AuScS2 in R-3m | r2SCAN+rVV10 | volume: 22.4 Å³ per atom
Sr2RhGa in No. 160 | optB86b-vdW | volume: 31.9 Å³ per atom
ThMnAl in Imma | r2SCAN+rVV10 | volume: 20.7 Å³ per atom
Ag4HgGe2S7 in No. 9 | hybrid DFT (HSE06) | volume: 23.1 Å³ per atom; vs measured: volume 22.32 Å³/atom (diffraction)
Ta2SnC in P63/mmc | DFT (r2SCAN) | volume: 15.7 Å³ per atom
Mg2Cu3Zn in No. 194 | DFT (r2SCAN) | volume: 14.4 Å³ per atom
Cr2SiO4 in No. 70 | r2SCAN+U | volume: 11.0 Å³ per atom; vs measured: volume 10.89 Å³/atom (diffraction)
BeCdSn2As4 in I-4 | DFT (r2SCAN) | volume: 25.1 Å³ per atom
RbSeO2F in No. 62 | r2SCAN+rVV10 | volume: 17.9 Å³ per atom
InGe2Bi in No. 122 | r2SCAN+rVV10 | volume: 30.4 Å³ per atom
Cs3YF6 in I4/mmm | r2SCAN0 | volume: 25.2 Å³ per atom; vs measured: volume 23.21 Å³/atom (diffraction)
GaPbBi in No. 107 | r2SCAN+rVV10 | volume: 26.7 Å³ per atom
TiW3 in No. 225 | DFT (r2SCAN) | volume: 15.8 Å³ per atom
ZnTe in No. 186 | DFT (r2SCAN) | volume: 28.5 Å³ per atom; vs measured: ZnTe (F-43m): volume 28.08 Å³/atom (diffraction)
La4Zn2O in No. 139 | DFT (r2SCAN) | volume: 26.9 Å³ per atom
BaCaBi in No. 139 | r2SCAN+rVV10 | volume: 38.9 Å³ per atom